Computed values

trigonal ordered In0.5Ga0.5P (space group P3m1, trigonal)
functional: MACE-MPA-0 (machine-learned potential)
formation energy: -0.30 eV per atom

tetragonal W2Ta (space group I4/mmm, tetragonal)
functional: MACE-MPA-0 (machine-learned potential)
formation energy: -0.10 eV per atom

MgZn2O3 (space group Cm), Cm order with 44% unlike pairs
functional: rVV10
remark: doubtful: it includes the strain energy of another functional's geometry
formation energy: -1.99 eV per atom

MgHgF3 (space group Pm-3m)
functional: DFT-PBEsol
formation energy: -2.42 eV per atom

trigonal NbSi4C5 (space group P3m1, trigonal)
functional: PBE+D2
remark: doubtful: it includes the strain energy of another functional's geometry
formation energy: -0.10 eV per atom

cubic tungstia
functional: DFT-PBEsol
formation energy: -2.16 eV per atom
experiment: formation enthalpy -843 kJ/mol (ReO3 type)

PbSnSe3 (space group R3m)
functional: DFT-PBE
remark: doubtful: it includes the strain energy of another functional's geometry
formation energy: -0.35 eV per atom

Rb5AgSe3 (space group P-62m)
functional: DFT-r2SCAN
remark: doubtful: it includes the strain energy of another functional's geometry
formation energy: -1.00 eV per atom

tetragonal ZrCo2BaO6 (space group P4/mmm, tetragonal)
functional: DFT-PBEsol
formation energy: -1.96 eV per atom

Sr2TiIrO6 (space group P4/mcc)
functional: DFT-PBE
formation energy: -2.37 eV per atom

monoclinic In2Na3Cl5 (space group C2/m, monoclinic)
functional: DFT-r2SCAN
remark: doubtful: it includes the strain energy of another functional's geometry
formation energy: -1.59 eV per atom

monoclinic GaIn7P6As2 (space group Pm, monoclinic)
functional: SCAN
remark: doubtful: it includes the strain energy of another functional's geometry
formation energy: -0.34 eV per atom

trigonal InAl2N3 (space group P-3m1, trigonal)
functional: DFT-PBEsol
remark: doubtful: it includes the strain energy of another functional's geometry
formation energy: -0.75 eV per atom

tetragonal TaScSr2O6 (space group P4/mmm, tetragonal)
functional: DFT-PBE
formation energy: -3.15 eV per atom

modified-fluorite ruthenia
functional: DFT-PBE
formation energy: -0.98 eV per atom
experiment: RuO2 (P42/mnm): formation enthalpy -313.5 kJ/mol (298.15 K, solid-electrolyte emf with measured heat capacities)

rhombohedral ordered Mg0.5Hg0.5Te (space group R3m, rhombohedral)
functional: DFT-r2SCAN
formation energy: -0.62 eV per atom

ReB2-type ruthenium diboride (space group P6_3/mmc, hexagonal)
functional: DFT-PBE
remark: doubtful: it includes the strain energy of another functional's geometry
formation energy: -0.29 eV per atom

monoclinic ordered GaP0.75As0.25 (space group Cm, monoclinic)
functional: PET-OMAD-S (machine-learned potential)
formation energy: -0.38 eV per atom

orthorhombic Ti2LaKO6 (space group Amm2, orthorhombic)
functional: DFT-PBEsol
remark: doubtful: it includes the strain energy of another functional's geometry
formation energy: -3.13 eV per atom

W2Ta2SSe7 (space group P3m1)
functional: revPBE
remark: doubtful: it includes the strain energy of another functional's geometry
formation energy: -0.63 eV per atom

orthorhombic Cd5GdMg2 (space group Cmcm, orthorhombic)
functional: PBE+U
formation energy: -0.15 eV per atom

orthorhombic tin(II) oxide (space group Cmce, orthorhombic), input geometry: Cmca, form 1
functional: MACE-MPA-0 (machine-learned potential)
remark: doubtful: it includes the strain energy of another functional's geometry
formation energy: -1.28 eV per atom
experiment: SnO (tetragonal, P4/nmm): formation enthalpy -286.8 kJ/mol (298.15 K)

rhombohedral MoTi2ZrN4 (space group R3m, rhombohedral)
functional: DFT-PBE
formation energy: -1.31 eV per atom

cubic CdMg3N (space group Pm-3m, cubic)
functional: SevenNet-0 (machine-learned potential)
formation energy: -0.32 eV per atom

TaW (space group Pm-3m)
functional: DFT-PBE
formation energy: -0.09 eV per atom

hexagonal tin antimonide (space group P6/mmm, hexagonal)
functional: SCAN
formation energy: 0.10 eV per atom

orthorhombic boron nitride (space group Fmm2, orthorhombic)
functional: vdW-DF-cx
remark: doubtful: it includes the strain energy of another functional's geometry
formation energy: -1.34 eV per atom
experiment: BN (phase not stated): formation enthalpy -251 kJ/mol (298 K, fluorine bomb calorimetry)

orthorhombic Al3B5N8 (space group Pmm2, orthorhombic)
functional: rev-vdW-DF2
formation energy: -0.98 eV per atom

Cu2InGaO4 (space group P-3m1)
functional: WC
formation energy: -1.26 eV per atom

tetragonal MnMgO3 (space group I4/mcm, tetragonal)
functional: DFT-PBE
formation energy: -1.95 eV per atom

cubic Lu4PN3 (space group Pm-3m, cubic)
functional: DFT-PBEsol
formation energy: -1.55 eV per atom

orthorhombic GeSi3C3Sn (space group Pmm2, orthorhombic)
functional: TPSS
remark: doubtful: it includes the strain energy of another functional's geometry
formation energy: 0.08 eV per atom